Simulation summary

| Compound | Symmetry | Case | expt. | Method | Remark | Result |
|---|---|---|---|---|---|---|
| intermetallic CoPt | Pm-3m, no. 221 | - | CoPt (P4/mmm): ordered moment 1.7 μB (for Co, on a powder) | PBEsol | - | average DOS within approximately ±0.2 eV of the Fermi level 1.673 states/eV per atom; spin polarization around the Fermi energy -82.14 %; largest local spin magnetic moment μ_spin 1.886 μB |
| BAl2Sb3 | I-4m2, no. 119 | - | - | LDA | - | calculated smallest direct gap 0.146 eV |
| ScInN2 (scandium indium nitride) | Pmn2_1, no. 31 | - | - | r2SCAN+D3(BJ) | - | atomic volume 14.8 A^3/atom |
| ScInGa2O6 (scandium indium gallium oxide) | R3, no. 146 | - | - | SevenNet-0 (machine-learned potential) | - | atomic volume 11.3 A^3/atom |
| intermetallic CaZrPd4Bi2 | R-3m, no. 166 | biaxially strained by +0.5% in the (0001) plane | - | PBEsol | - | perpendicular strain ε⊥ along the (0001) normal -0.540 % |
| Sr2InVO6 (strontium indium vanadium oxide) | Fm-3m, no. 225 | +2.25% [110]/[001] shear strain | - | r2SCAN | doubtful | electron band mass 2.30 m_0 |
| gamma-Sn3N4 | - | - | band gap 1.55 eV (γ, spinel) | revPBE | - | calculated VBM–CBM gap 0.19 eV |
| Sn4S7Se | R3m, no. 160 | - | - | LDA | - | calculated smallest direct gap 0.722 eV |